{"formula": "Pt3PdCoNiSi3Ge3", "sg": "Pm", "case": "1/1 superlattice", "xc": "HSE12s", "volume [Å³ per atom]": 13.9}
{"formula": "VWIr4", "sg": "P2/m", "case": "1 + 1 superlattice", "xc": "r2SCAN+D3(BJ)", "volume [Å³ per atom]": 14.1}
{"formula": "CsRb3Pt2Bi4", "sg": "Amm2", "xc": "HSE06", "volume [Å³ per atom]": 39.3}
{"formula": "IrGe", "sg": "P63/mmc", "xc": "PBEsol", "volume [Å³ per atom]": 16.0, "observed": "IrGe (Pnma): volume = 15.37 Å³/atom (diffraction)"}
{"formula": "Sr2Fe2BiAsN", "sg": "Cm", "case": "1/1 superlattice", "xc": "LDA", "remark": "not the ground state; doubtful", "volume [Å³ per atom]": 19.0}
{"formula": "HfZrSSe3", "sg": "Pm", "xc": "rev-vdW-DF2", "volume [Å³ per atom]": 24.4}
{"formula": "PbSiGe6C2", "sg": "Imm2", "case": "1/1 superlattice", "xc": "GFN1-xTB (tight binding)", "remark": "doubtful: it relaxed to a cell whose proportions differ from the given one's by over 8%", "volume [Å³ per atom]": 18.6}
{"formula": "Ga2AsP", "sg": "Pmc2_1", "case": "1/1 superlattice", "xc": "r2SCAN", "volume [Å³ per atom]": 21.5}